Calculated properties

crystal, symmetry, case, theory, remark, result, lab value
Ni5 Sn1, "C2/m, monoclinic", -, r²SCAN, -, mass density 9.58 g cm⁻³; energy above the lowest-energy combination of other phases 56 meV per atom; cohesive energy of the solid 4.45 eV/atom; DOS(E_F) 1.05 per eV per atom, -
Hf4AlP, P4/mcc, (110) surface, r²SCAN, -, surface energy σ 2.40 J/m², -
Nb6 Pd1 Rh1, "Pm-3, cubic", -, r²SCAN, -, total magnetic moment per atom 0.00 Bohr magnetons per atom, -
Mg1 N1 Ti3, "Pm-3m, cubic", -, r²SCAN, -, mass density 4.14 g cm⁻³; energy above the lowest-energy combination of other phases 97 meV per atom; cohesive energy of the solid 4.89 eV/atom; DOS(E_F) 0.59 per eV per atom, -
Co2 Fe1 Y2, "Cmce, orthorhombic", "double counting: fixed, bands: r2scan, kelvin: 600", "r2SCAN+DMFT at 600 K with a fixed double counting, paramagnetic, with an assumed rate for phonons", -, paramagnetic ρ_DMFT(600 K) 128 μΩ cm, -
neodymium orthoferrite perovskite, -, -, r2SCAN+U, without LO-TO splitting, highest-frequency Γ mode without LO–TO splitting 659 cm-1, "highest zone-centre phonon 647.5 cm⁻¹ (single crystal, 300 K, polarized Raman)"
CaGeTe2, R-3m, "temperature: 300, bands: hse06, carriers: electrons, doping: 19", "AMSET without the carriers' screening of phonons (r2SCAN's bands fitted to HSE06's, with spin-orbit coupling)", -, n-type carrier mobility at 300 K computed with AMSET 81 cm²/Vs; AMSET electron mobility along the second-best axis at 300 K 115 cm²/Vs; relative contribution of polar optical phonons to electron scattering in the pure crystal at 300 K 97 %; inverse electron lifetime due to polar phonons in the impurity-free crystal at 300 K 71.6 per ps; AMSET carrier mobility at an n-type doping level of 10¹⁹ cm⁻³ and T = 300 K 61 cm²/Vs; AMSET n-type conductivity at 300 K for n = 10¹⁹ cm⁻³ 97 S/cm, -
Nb2Ru6B, Fm-3m, (110) surface, r²SCAN, -, WF 4.20 eV, -